First-principles data

BiPd$_4$Pt$_4$ in I4/mmm, tetragonal was studied in DFT (r2SCAN), where its heat of formation equals -0.10 eV per atom. Within DFT (r2SCAN), Ni in Fm-3m is found to have a volumetric mass density of 9.26 g/cm³, an E$_{coh}$ of 4.65 eV per atom and an electronic density of states at the Fermi level N(E$_F$) of 1.179 per eV per atom. Experiment gives Ni (Fm-3m) a density of 8.9 g/cm³ (fibre) and a cohesive energy of 4.47 eV per atom (heat of sublimation). Mg$_2$S$_3$Zn in Cmc2$_1$, orthorhombic was studied in r2SCAN+rVV10, where its volumetric mass density equals 2.71 g/cm³, its decomposition energy ΔE$_d$ (compound minus competing phases) equals 44 meV per atom and its E$_{coh}$ equals 3.84 eV per atom. Within hybrid DFT (HSE06), AcAgMgP$_2$ in P3m1, trigonal is found to have a calculated minimum direct energy gap of 1.99 eV and a calculated SOC-corrected band gap of 1.35 eV. A (211) slab of GeSiV$_6$ in Pm$\bar{3}$, cubic was studied in DFT (r2SCAN), where its vacuum work function equals 3.99 eV. CaLa$_2$Se$_4$ in I$\bar{4}$2d, tetragonal was studied in r2SCAN+rVV10, where its volumetric mass density equals 5.74 g/cm³, its decomposition energy ΔE$_d$ (compound minus competing phases) equals 7 meV per atom and its E$_{coh}$ equals 5.40 eV per atom. Within r2SCAN+rVV10, a (010) slab of AlITe in Pnnm, orthorhombic is found to have a VBM depth below vacuum of 6.16 eV. A (201) slab of NTi$_4$ in Cmmm, orthorhombic was studied in PET-MAD, where its ΔE$_{ads}$ of undissociated H$_2$O (relaxed and computed with an ML potential) equals -0.92 eV. F$_6$MnPd in R$\bar{3}$, rhombohedral was studied in r2SCAN+rVV10, where its atomic volume equals 11.8 Å³ per atom. LiMn2O4 in I41/amd was studied in DFT (r2SCAN), where its calculated E$_{gap}$ equals 0.00 eV. When LiMn2O4 (Fd-3m) is measured, the band gap is 1.2 eV. Mg(CH5N3)6(BH4)2 in R-3 was studied in G0W0 from r2SCAN, before the exciton, where its calculated E$_g$ (G0W0, no excitonic correction) equals 7.71 eV. A (0001) slab of tungsten digermanide in P6$_2$22, hexagonal was studied in DFT (r2SCAN), where its vacuum work function equals 4.35 eV. Within r2SCAN+rVV10, sulvanite Cu$_3$NbTe$_4$ in P$\bar{4}$3m, cubic is found to have an atomic volume of 25.8 Å³ per atom. Within r2SCAN+rVV10, AsIn$_4$Sb$_3$ in I$\bar{4}$2m, tetragonal is found to have a heat of formation of -0.23 eV per atom. antifluorite magnesium methanide was studied in a fit to the RPA's screening (on r2SCAN's bands), where its screening wavenumber equals 1.24 Å⁻¹. Within DFT (r2SCAN), a (0001) slab of AlHfNi in P$\bar{6}$2m, hexagonal (slab: large) is found to have a ΔE_F* (r2SCAN) of -2.794 eV. Within hybrid DFT (HSE06), MgO$_5$Zr$_2$ in Cmcm, orthorhombic is found to have a heat of formation of -3.37 eV per atom. CN$_4$O$_2$Rb in C2/c, monoclinic was studied in r2SCAN+rVV10, where its atomic volume equals 13.6 Å³ per atom. As measured, it has a volume of 13.92 Å³/atom (153 K, diffraction). CuAl15Sn8O32 in P1 was studied in DFT (r2SCAN) (remark: the magnetic order is undecided), where its magnetic moment per atom equals 0.04 μB/atom. Pd$_2$Rh in I4/mmm, tetragonal was studied in DFT-PBEsol, where its heat of formation equals 0.08 eV per atom. HfIn$_{24}$O$_{72}$Si$_{23}$ in P312, trigonal (no spin) was studied in DFT (r2SCAN), where its volumetric mass density equals 4.85 g/cm³ and its E$_{coh}$ equals 5.51 eV per atom. A (001) slab of L-LiO$_8$Ta$_3$ was studied in r2SCAN+rVV10, where its semilocal EA equals 5.24 eV and its ionization energy (IE) calculated with a semilocal XC functional equals 9.42 eV. MgSb2 in Immm was studied in r2SCAN+rVV10, where its magnetic moment per atom equals 0.00 μB/atom. Ba$_3$O$_9$Sc$_4$ in R$\bar{3}$, rhombohedral was studied in the study of doping limits (r2SCAN, against HSE06's band edges), where its VBM-referenced Fermi energy at the hole-doping limit equals 0.87 eV and its n-type Fermi-level pinning position below the conduction band edge equals 0.28 eV.